Task: estimate the DFT (PBEsol) result for Ca2ZrSiO6 (P4/mmm) (1 + 1 superlattice) (remark: doubtful).
Answer: hole effective mass (harmonic mean over directions) 1.237 m0

Task: estimate the r2SCAN meta-GGA result for Ca3Sr3SeTeS4 (No. 1) (1 + 1 superlattice).
Answer: hole effective mass (harmonic mean over directions) 0.536 m0

Task: estimate the r2SCAN+D3(BJ) result for NbSe2H (No. 160).
Answer: hole effective mass (harmonic mean over directions) 1.105 m0, Voigt–Reuss–Hill shear modulus 34.71 GPa, VRH Young's modulus 85.80 GPa, c11 205.5 GPa, c12 59.74 GPa and c13 10.93 GPa

Q: What does r2SCAN meta-GGA give for GaAlIr2Fe2Ti2 (No. 115) (1 + 1 superlattice)?
A: The hole effective mass (harmonic mean over directions) is 0.287 m0.

Task: estimate the DFT (PBEsol) result for MnCuNaSe2 (No. 156).
Answer: hole effective mass (harmonic mean over directions) 0.228 m0, largest single-site spin moment (m_max) 4.125 μB, MCA energy (positive for easy-axis anisotropy) -0.062 meV/atom, magnetocrystalline anisotropy energy density (positive for an easy axis) -0.492 MJ/m³ and orbital part of the moment on the most strongly magnetic element 0.006 μB

Task: estimate the DFT (PBEsol) result for CdCaP (No. 12).
Answer: hole effective mass (harmonic mean over directions) 0.623 m0, Voigt–Reuss–Hill shear modulus 29.54 GPa, VRH Young's modulus 75.49 GPa, largest normal-mode wavenumber at the simulation cell's Brillouin-zone center 279.9 cm^-1, median of the optical transition energies 3.135 eV and VRH Poisson's ratio 0.278

Q: What does r2SCAN meta-GGA give for SnGeSeTe (No. 160) (remark: doubtful)?
A: The hole effective mass (harmonic mean over directions) is 0.187 m0.

Task: estimate the rVV10 result for SiGeSe2S2 (No. 1) (1 + 1 superlattice).
Answer: hole effective mass (harmonic mean over directions) 0.516 m0

Q: What does DFT (PBEsol) give for ScInNb2O8 (P21) (2 + 2 superlattice) (remark: doubtful)?
A: The hole effective mass (harmonic mean over directions) is 3.444 m0.

Q: What does DFT (PBEsol) give for ZnMgPN3 (No. 8) (1 + 1 superlattice)?
A: The hole effective mass (harmonic mean over directions) is 1.052 m0.

Q: What does r2SCAN meta-GGA give for TiGeO4 (No. 88) (remark: doubtful)?
A: The hole effective mass (harmonic mean over directions) is 1.356 m0.

Task: estimate the MGGAC result for Nb2LuYO8 (No. 5) (1 + 1 superlattice).
Answer: hole effective mass (harmonic mean over directions) 1.795 m0

Task: estimate the DFT (PBEsol) result for fergusonite LuNbO4 (C2/c).
Answer: hole effective mass (harmonic mean over directions) 1.756 m0

Q: What does DFT (PBEsol) give for MgAsP (No. 21) (2 + 2 superlattice)?
A: The hole effective mass (harmonic mean over directions) is 0.273 m0, the Voigt–Reuss–Hill shear modulus is 18.67 GPa, the VRH Young's modulus is 49.14 GPa, the VRH Poisson's ratio is 0.316, the longitudinal sound speed in the polycrystalline material is 4.644 km/s and the vt (polycrystal) is 2.409 km/s.

Task: estimate the optB86b-vdW result for delafossite AlAgO2 (No. 166) (remark: doubtful).
Answer: hole effective mass (harmonic mean over directions) 1.179 m0

Task: estimate the DFT-LDA result for cubic perovskite AlYO3 (No. 221).
Answer: hole effective mass (harmonic mean over directions) 0.725 m0

Q: What does optB88-vdW give for LuYH2ClI3 (No. 156) (2 + 2 superlattice)?
A: The hole effective mass (harmonic mean over directions) is 1.428 m0.

Q: What does r2SCAN-L give for TlRbLi2TeSe (P4mm) (1 + 1 superlattice) (remark: doubtful)?
A: The hole effective mass (harmonic mean over directions) is 0.613 m0.

Q: What does r2SCAN meta-GGA give for Ag2AlFeCl6I2 (P1) (1 + 1 superlattice) (remark: doubtful)?
A: The hole effective mass (harmonic mean over directions) is 1.905 m0.

Q: What does r2SCAN meta-GGA give for BaZnBiH (P3m1)?
A: The hole effective mass (harmonic mean over directions) is 0.102 m0.

Task: estimate the DFT (PBEsol) result for Ga2AuAgS4 (No. 17) (2 + 2 superlattice) (remark: doubtful: the gap is so narrow that the bands may be inverted).
Answer: hole effective mass (harmonic mean over directions) 0.169 m0

Q: What does HISS give for hexagonal ZnS?
A: The hole effective mass (harmonic mean over directions) is 0.498 m0, the Voigt–Reuss–Hill shear modulus is 37.28 GPa, the VRH Young's modulus is 97.05 GPa, the c11 is 134.0 GPa, the c12 is 60.75 GPa and the c13 is 46.80 GPa.
Measurements on it find a hole mass of 0.49 m_e (in the basal plane, top), a shear modulus of 33.3 GPa (single crystal), a Young's modulus of 87.3 GPa (single crystal), a C11 of 124 GPa (single crystal, ultrasonic), a C12 of 66.3 GPa and a C13 of 50.9 GPa.

Q: What does HLE17 give for AgPO2 (No. 6)?
A: The hole effective mass (harmonic mean over directions) is 0.731 m0.

Task: estimate the rev-vdW-DF2 result for Al2SeSBr2 (Pm) (remark: doubtful).
Answer: hole effective mass (harmonic mean over directions) 0.978 m0